DFT results

L12 Pd3Fe in Pm-3m, (111) surface, 11.2 Å film; GGA-PBE; E_surf 1.42 J/m2
LiMnNbO4 in #95, neutral Mn monovacancy (V_Mn), 28-atom simulation cell; PBE+U (remark: doubtful); calculated largest energy gap near the Fermi level 1.516 eV
Al4CuPt in #123; GGA-PBEsol; unit-cell edge length a 4.113 Å; c 5.832 Å
AlAs(110) surface, 18.2 Å thick layer; SCAN; CBM depth below vacuum 4.34 eV; vs experiment: AlAs (zincblende, F-43m): electron affinity = 3.5 eV (298 K)
Si5C in I-4m2, (100) surface, 3.6 Å film, hydrogen-capped; PBE+D3; CBM depth below vacuum 3.28 eV
CoMnNiPd in #47, Zn-for-Ni substitution (Zn_Ni), 25% Zn-doped; r²SCAN; electronic DOS in a window of about ±0.4 eV centered on the Fermi energy 0.530 states/eV per atom; DOS spin polarization near E_F -44.91 %; net spin magnetic moment per cell 26.43 μB; highest spin magnetic moment among all atomic sites 3.797 μB
C2P2Te, sheet; GGA-PBE; electronic DOS in a window of about ±0.4 eV centered on the Fermi energy 0.211 states/eV per atom
AuIn2 in Fm-3m, (110) surface, 9.5 Å film; GGA-PBE; workfunction 4.12 eV
GeN4SiSn, (100)-cut slab, thickness: approx. 14 Å, indexing: ordered cell, substitution: Hf for outermost Sn; r²SCAN; CBM depth below vacuum 4.33 eV
ordered Mo0.5W0.5Se2 in #164, Sb-for-Mo substitution (Sb_Mo), 25% Sb-doped; optB86b-vdW (remark: doubtful); net spin magnetic moment per cell 0.002 μB; highest spin magnetic moment among all atomic sites 0.001 μB
CoNiSi4(11-20) surface in #166, 7.5 Å thick layer; SevenNet-0 (machine-learned potential); E_surf 1.00 J/m2
Ba2O4Ti(001) surface in #139, 13.5 Å thick layer; GGA-PBEsol (remark: doubtful: it includes the strain energy of another functional's geometry); E_surf 0.43 J/m2
GeS3Sc2Se in #44; GGA-PBE; calculated band gap 0.46 eV
ordered Mg0.75Zn0.25F2 in #47; GGA-PBEsol; calculated largest energy gap near the Fermi level 5.162 eV; calculated electronic gap between occupied and empty levels 5.162 eV
ordered Rb4Sn0.5Ge0.5S4 in #216; PBE0@PBE; calculated band gap 3.90 eV
NiAs-type PbPt; SevenNet-l3i5 (machine-learned potential); formation enthalpy -0.26 eV per atom; vs experiment: formation enthalpy = -69 kJ/mol, or -0.36 eV per atom (give or take 0.034, by direct synthesis calorimetry)
ordered Ta0.5Nb0.5Al3 in #65, neutral Nb on the Ta site (Nb_Ta), 32-atom simulation cell; AM05; electronic DOS in a window of about ±0.4 eV centered on the Fermi energy 0.166 states/eV per atom
CuS2Zn in #156; PET-OMat-S (machine-learned potential); mean atomic volume 18.9 Å3/atom
GeN2OSi in #4; HSE; calculated band gap 5.24 eV
TiVS2Se2, sheet; GGA-PBE; workfunction 5.29 eV
PdPtSi in #38; DFT-LDA; calculated band gap 0.00 eV
PdSi in #59; r2SCAN+rVV10; electronic DOS in a window of about ±0.2 eV centered on the Fermi energy 0.228 states/eV per atom; mean carrier speed at the Fermi energy 7.694 10⁵ m/s
Bi3Sb3Se4Te5 in #8, freestanding sheet, 1 monolayer; optB88-vdW (remark: doubtful); CBM depth below vacuum 4.51 eV
GeSSe, freestanding sheet; GGA-PBE (remark: doubtful); CBM depth below vacuum 5.54 eV
rock-salt CaSe in Fm-3m; PBE0@PBE; calculated band gap 3.85 eV; vs experiment: band gap = 3.85 eV (NaCl type, single crystal, 2 K, indirect, X conduction band to Γ valence band)
ordered Sn0.5Ge0.5O2(010) surface in #65, 13.1 Å thick layer; GGA-PBEsol; CBM depth below vacuum 6.51 eV
In6P5As in R3; PET-OMAD-S (machine-learned potential); formation enthalpy -0.20 eV per atom
InGa2As3 in Imm2; GGA-PBEsol; formation enthalpy -0.26 eV per atom
As2Ge3Sb6Sc6Te19 in #157, pair in the far arrangement; rVV10; pair binding energy (negative = bound) -0.323 eV
C2MoSi(11-20) surface in #156, 6.2 Å thick layer; DFT-LDA; workfunction 4.86 eV
WMoSi4 in Cmmm, neutral Si vacancy (next to 3 Mo, 5 Si and 2 W), 36-atom cell, from the pure elements; GGA-PBEsol; formation energy E_f 3.09 eV
CrSi2(110) surface in #139, 10.9 Å thick layer; GGA-PBEsol (remark: doubtful); electronic DOS in a window of about ±0.2 eV centered on the Fermi energy 0.643 states/eV per atom